{"compound": "Sn₂Pb₂TeSSe₂", "space_group": "P4/mmm", "system": "biaxially strained by +1.5% in the (100) plane", "method": "r2SCAN", "cell volume per atom [Å3/atom]": 29.7}
{"compound": "zinc-blende aluminum antimonide", "method": "LDA", "cell volume per atom [Å3/atom]": 28.4, "experimental value": "volume 28.86 Å³/atom (diffraction)"}
{"compound": "TaSi₃CGe₃", "space_group": "Pmm2", "method": "PBEsol", "cell volume per atom [Å3/atom]": 15.6}
{"compound": "GePbO₂", "space_group": "P4mm", "system": "at 3 GPa", "method": "PBEsol", "cell volume per atom [Å3/atom]": 15.0}
{"compound": "Sn₂BiKO₆", "space_group": "Amm2", "system": "-1% axial strain in the [010] direction", "method": "SevenNet-0+D3(BJ) (machine-learned potential)", "cell volume per atom [Å3/atom]": 13.8}
{"compound": "AlGaS₃", "space_group": "R32", "method": "LDA", "cell volume per atom [Å3/atom]": 17.2}
{"compound": "MnMg₂B₆", "space_group": "C2/m", "method": "PBE", "cell volume per atom [Å3/atom]": 8.9}
{"compound": "Zn₅SSe₃Te", "space_group": "Imm2", "method": "LDA", "cell volume per atom [Å3/atom]": 22.6}